Simulation summary

HfFe$_2$Ge (Fm$\bar{3}$m, cubic); r2SCAN; lowest optical phonon at the zone centre (negative if imaginary): 197.4 cm⁻¹
(110) RhPt surface (I4$_1$/amd, tetragonal), 8.2 Å film; HSE06; density of states within about 0.2 eV of the Fermi level: 1.058 states/eV per atom
hexagonal-diamond Ge; LDA (remark: doubtful: the k-points may have missed a band edge, or a crossing of bands); theoretical widest gap near the Fermi level: 0.280 eV; theoretical gap between filled and empty levels: 0.280 eV
A15 Mo$_3$Si, Rh-for-Mo substitution, 1 in 24; r2SCAN; lattice constant a: 4.882 Å; mean distance from the doped site to its 14 nearest neighbours: 2.841 Å; change in volume per atom: -0.159 %
cubic CdS (F$\bar{4}$3m, cubic); PET-OMat-S (machine-learned potential); bulk modulus: 54 GPa; vs lab value: CdS (P63mc): bulk modulus 62 GPa
VRu3 (Pm-3m), (111) surface, 10.8 Å film; r2SCAN; work function: 4.8 eV
LuF$_3$ (Pm$\bar{3}$m, cubic), Ba-for-Lu substitution, 1 in 8; PBEsol; largest spin moment on one atom: 0.096 μB
CsCl-type CoSi (Pm-3m), Nb substituting for Co, 25% Nb; HSE03; density of states within about 0.4 eV of the Fermi level: 0.385 states/eV per atom; spin polarisation near the Fermi level: -22.10 %
Hf$_4$Zr$_3$N$_8$ (C2/m, monoclinic), W-for-Zr substitution (site 2 of 2), 1 in 6; HSE06; density of states within about 0.4 eV of the Fermi level: 0.199 states/eV per atom
HfZr$_2$S$_2$TeSe$_3$ (Cm, monoclinic); r²SCAN+D3(BJ); mean distance from Se to its 3 nearest neighbours: 2.687 Å; mean distance from Te to its 3 nearest neighbours: 2.889 Å
(10$\bar{1}$0) Pb$_2$SnS$_2$Se surface (P$\bar{3}$m1, trigonal), 10.9 Å film; LDA; electron affinity: 4.3 eV
CdGaNO (Pca2$_1$, orthorhombic), Hg-for-Ga substitution, 1 in 8; LDA (remark: doubtful: it includes the strain energy of another functional's geometry); substitution energy: 5.1 eV
InGa$_4$NAs$_4$ (Cm, monoclinic), neutral vacancy on the As sublattice (site 4 of 4), 30-atom cell; r²SCAN+D3(BJ) (remark: doubtful: the moment doesn't fit the electron count, so bands are partly filled on this k-mesh); net spin moment of the cell: 0.852 μB; largest spin moment on one atom: 0.053 μB
Sr$_2$Ir$_4$SnSb$_3$ (C222, orthorhombic), P-for-Sb substitution (5-fold site), 1 in 9; r2SCAN; lattice constant a: 6.503 Å; lattice constant b: 6.271 Å; lattice constant c: 10.61 Å; mean distance from the doped site to its 5 nearest neighbours: 2.376 Å; change in volume per atom: -1.362 %
ScAgPtO$_4$ (Imma, orthorhombic), neutral vacancy on the O sublattice (next to 1 Ag, 2 Pt and 1 Sc), 28-atom cell; HSE06; theoretical widest gap near the Fermi level: 1.522 eV; theoretical gap between filled and empty levels: 1.522 eV
(100) Zr$_4$PtZn surface (C2/m, monoclinic), 21.7 Å film; PBEsol; density of states within about 0.2 eV of the Fermi level: 1.030 states/eV per atom
La$_5$Si$_3$O (Fmmm, orthorhombic), Sb-for-Si substitution (9-fold site), 1 in 12; r²SCAN+SOC; density of states within about 0.4 eV of the Fermi level: 0.775 states/eV per atom
ScHfP$_2$ (R$\bar{3}$m, rhombohedral); r²SCAN+SOC; density of states within about 0.2 eV of the Fermi level: 0.339 states/eV per atom; mean Fermi velocity: 7.085 10⁵ m/s
(11$\bar{2}$0) IrCo surface (P$\bar{6}$m2, hexagonal), 7.9 Å film; HISS; work function: 4.3 eV
ordered Hf$_{0.5}$Ti$_{0.5}$S$_{0.25}$Se$_{1.75}$ (P3m1, trigonal), neutral Ti-on-Hf antisite defect (next to 3 S and 3 Se), 36-atom cell; LDA; density of states within about 0.4 eV of the Fermi level: 0.335 states/eV per atom
(110) Rb$_2$SiF$_6$ surface (Fm$\bar{3}$m, cubic), 8.9 Å film; PBEsol; surface energy: 0.2 J/m²
(0001) TiPt$_2$Al$_4$ surface (R$\bar{3}$m, rhombohedral), 13.8 Å film; r2SCAN; density of states within about 0.2 eV of the Fermi level: 0.286 states/eV per atom; spin polarisation near the Fermi level: 23.13 %; largest spin moment on one atom: 0.668 μB
Sr$_2$CrNbO$_6$ (C2/m, monoclinic), neutral vacancy on the O sublattice (5-fold site), 30-atom cell; HSE06 (remark: not the ground state); theoretical widest gap near the Fermi level: 0.626 eV; theoretical gap between filled and empty levels: 0.626 eV; net spin moment of the cell: 9 μB; largest spin moment on one atom: 2.954 μB; vs lab value: undoped Sr2CrNbO6 (Fm-3m): band gap 2.36 eV (diffuse reflectance)
Hf$_5$TiN$_6$ (R32, rhombohedral), Zr-for-Hf substitution (site 1 of 2), 1 in 20; r2SCAN; substitution energy: 0.0 eV
(101) Mn$_2$GeSe$_4$ surface (I$\bar{4}$2m, tetragonal), 10.1 Å film; PBEsol (remark: not the ground state); ionization energy: 5.2 eV
(001) IrAl$_2$ surface (Cmcm, orthorhombic), 7.1 Å film; r2SCAN; surface energy: 1.8 J/m²
Ti2WSi2 (P4/mbm), neutral Si vacancy, 30-atom cell, from the pure elements; HSE06 (remark: doubtful: it includes the strain energy of another functional's geometry); formation energy: 3.4 eV
Ir$_2$Pd$_2$Co$_3$NiSi$_4$ (Fmm2, orthorhombic); SevenNet-l3i5 (machine-learned potential); formation energy: -0.5 eV per atom
Zr2Cu2GeSiP2 (P-4m2), neutral P-on-Ge antisite, 32-atom cell; r2SCAN; density of states within about 0.4 eV of the Fermi level: 0.201 states/eV per atom
Ir$_2$Zn$_2$B (P4/mbm, tetragonal), neutral vacancy on the Zn sublattice, 40-atom cell, from the pure elements; optB88-vdW (remark: doubtful: it includes the strain energy of another functional's geometry); formation energy: 0.9 eV
(010) Y$_6$ZnSe$_5$ surface (C2/m, monoclinic), 12.1 Å film; PBEsol; work function: 2.9 eV
CoIn$_5$ (I4/mcm, tetragonal), Cu-for-Co substitution, 1 in 4; rMS-RPBEl (remark: doubtful: it includes the strain energy of another functional's geometry); substitution energy: -0.3 eV